ZrReSi (P-62m): calculated and measured properties

Lattice constant c: calculated: r2SCAN 3.424 Å; PBEsol 3.401 Å | expt.: 3.457 Å